DFT results

crystal, symmetry, case, method, remark, static dielectric constant, experiment
NaMgAs, P4/nmm, -2.25% biaxial strain in the (001) plane, PBEsol, doubtful, 16, -
cubic Mg3ZnO4, Pm-3m, shear strain of +2.25% between the [001] and [110] directions, r2SCAN, -, 12, -
InAlO3, R32, +0.75% uniaxial strain along [0001], PBEsol, -, 13, -
TeSO6, R-3, at 4.5 GPa, PBEsol, -, 20, -
M'-type YTaO4, -, (001)-plane biaxial strain: -0.8%, PBE, -, 17, -
cristobalite-type AlPO4, I-4, -, PBE, -, 4, AlPO4 (phase not stated): static permittivity = 3 (microwave dielectric ceramic)
fluorite CdF2, -, -, PBE, -, 9, "static permittivity = 8 (cubic fluorite, radio-frequency impedance)"
orthorhombic MgGeN2, Pna2_1, constrained to the MgSiN2 lattice, PBEsol, -, 8, -
B1 LiCl, -, (110)-plane biaxial strain: +1.5%, r2SCAN, -, 14, unstrained LiCl (Fm-3m): static permittivity = 11.05 (static)
tetragonal ZrO2, P4_2/nmc, 1.5 GPa, PBEsol, -, 45, "ZrO2 (tetragonal, P42/nmc) at ambient pressure: static permittivity = 26 (ceramic, 298 K, at 100 kHz)"
trigonal SnO2, P3_121, -, LDA, -, 10, "SnO2 (cassiterite, P42/mnm): static permittivity = 14 (natural mineral grains)"
YCl3, P63/m, -, PBEsol, -, 9, -
HfSiO4, F-43m, +2% biaxial strain in the (111) plane, PBE, -, 4, unstrained HfSiO4 (amorphous): static permittivity = 11
orthorhombic Al2B3N4P, Imm2, shear strain of +2.25% between the [001] and [100] directions, PBE, doubtful, 11, -
cubic perovskite RbMgF3, Pm-3m, -, LDA, -, 6, -
rock salt CsH, -, -, PBEsol, -, 10, -